Computed values

When ordered NbAs0.5P0.5 in Pc, No. 7 (uniaxial strain ∥ [010]: +1%) is calculated with DFT-PBE, the volume is 17 Å³ per atom. When Ni8CAs in P4/mmm, No. 123 is calculated with DFT-PBE (remark: doubtful: it includes the strain energy of another functional's geometry), the energy of formation is 0.6 eV per atom. We ran PBE+D3(BJ) on the gold gallium bromide AuGaBr4 in C2/m, No. 12 (at 3 gigapascals) (remark: doubtful) and found that its mean distance to the nearest neighbour is 2.404 Å. When the platinum palladium silicide PtPdSi2 in P2_1/m, No. 11 (uniaxial strain ∥ [001]: +2.4%) is calculated with SCAN, the computed band gap is 0.0 eV. When the scandium vanadium silicide ScVSi2 in Pmn2_1, No. 31 ((001) in-plane biaxial strain of -1%) is calculated with DFT-PBE, the energy relative to the unstrained cell is 2.809 meV/atom and the mean in-plane stress, positive in tension is -2.842 GPa. When the sodium copper gallium oxide NaCuGa2O4 in P-6m2, No. 187 is calculated with MACE-MPA-0 (machine-learned potential), the lowest optical phonon at the zone centre (negative if imaginary) is -120.6 cm⁻¹. We ran MACE-MPA-0 (machine-learned potential) on the tantalum tungsten chromium nitride TaWCrN3 in P-6, No. 174 and found that its volume is 10 Å³ per atom. We ran DFT-PBE on intermetallic RuAg in Cmmm, No. 65 and found that its computed band gap is 0.0 eV. We ran DFT-PBE on HfTiBr8 in P2 (remark: doubtful) and found that its mean electron mass is 3.34 electron masses. When CuPt-ordered GaP0.5As0.5 (uniaxial strain ∥ [0001]: +3%) is calculated with MACE-MPA-0 (machine-learned potential), the volume is 23 Å³ per atom. We ran DFT-PBEsol on Cs2SbNbO6 in P4/mmm, No. 123 and found that its volume is 14 Å³ per atom. When ZnTe in F-43m (+1.6% biaxial strain in the (001) plane, other dimensions held) is calculated with DFT-PBEsol (remark: without LO-TO splitting), the top optical phonon is 172 cm⁻¹. As measured, unstrained ZnTe (zinc blende, F-43m) has a highest zone-centre phonon of 177 cm⁻¹ (single crystal, 300 K, off-resonance Raman). We ran MACE-MPA-0 (machine-learned potential) on nickeline (NiAs) and found that its energy of formation is -0.3 eV per atom. As measured, it has a formation enthalpy of -73.3 kJ/mol (298.15 K). When the barium tantalum titanium oxide Ba3TaTi2O9 in Cmmm, No. 65 is calculated with DFT-PBEsol, the density of states within about 0.4 eV of the Fermi level is 0.189 states/eV per atom, the shear modulus (Hill average) is 110.5 GPa and the Young's modulus (Hill average) is 274.6 GPa. When fcc Co ((001) in-plane biaxial strain of -1.2%) is calculated with DFT-PBE, the density is 9.002 g/cm³, the mean distance to the nearest neighbour is 2.465 Å, the shortest distance from Co to its first shell of neighbours is 2.465 Å, the longest distance from Co to its first shell of neighbours is 2.498 Å and the strain normal to the (001) plane is 1.418 %. As measured, unstrained Co (α, fcc, Fm-3m) has a density of 8.7 g/cm³ (high-temperature phase). We ran MACE-MPA-0 (machine-learned potential) on ordered YRe2Si0.5Ge0.5C in Amm2, No. 38 ((001) in-plane biaxial strain of -1.2%) and found that its volume is 16 Å³ per atom. We ran DFT-PBEsol on the lanthanum silver copper silicide La2AgCuSi2 in P-6m2, No. 187 (uniaxial strain ∥ [0001]: -0.8%) and found that its density of states within about 0.2 eV of the Fermi level is 0.639 states/eV per atom, its energy relative to the unstrained cell is 0.280 meV/atom and its uniaxial stress, positive in tension is -0.636 GPa. When B2 RuAl in Pm-3m is calculated with revPBE (remark: without LO-TO splitting), the top optical phonon is 309 cm⁻¹. We ran DFT-PBEsol on rock-salt TiC in Fm-3m and found that its density of states at the Fermi level is 0.153 states/eV per atom. When ordered W0.375Mo0.625N in P-6m2, No. 187 (uniaxial strain ∥ [0001]: +0.75%) is calculated with DFT (r2SCAN), the mean transverse strain is -0.181 %. When ordered GeSe0.5S0.5 in Pmc2_1, No. 26 (+2.4% (001) biaxial strain, out-of-plane dimension fixed) is calculated with rev-vdW-DF2, the energy relative to the unstrained cell is 7.396 meV/atom and the mean in-plane stress, positive in tension is 2.114 GPa. When BaSr2MgGe2O8 in P-3m1, No. 164 (keeping the BaSr2MgSi2O8 lattice) is calculated with DFT (r2SCAN), the lowest optical phonon at the zone centre (negative if imaginary) is -66.75 cm⁻¹. When CuIn2O4 in Fd-3m is calculated with MACE-MPA-0 (machine-learned potential), the lowest optical phonon at the zone centre (negative if imaginary) is 70.57 cm⁻¹. When ordered MgS0.25Se0.25Te0.5 in P-42m, No. 111 ((001) in-plane biaxial strain of +1%) is calculated with DFT-PBEsol, the lattice constant a is 6.191 Å, the lattice constant c is 5.978 Å, the density is 3.359 g/cm³, the mean distance to the nearest neighbour is 2.578 Å, the shortest distance from Mg to its first shell of neighbours is 2.501 Å and the longest distance from Mg to its first shell of neighbours is 2.757 Å.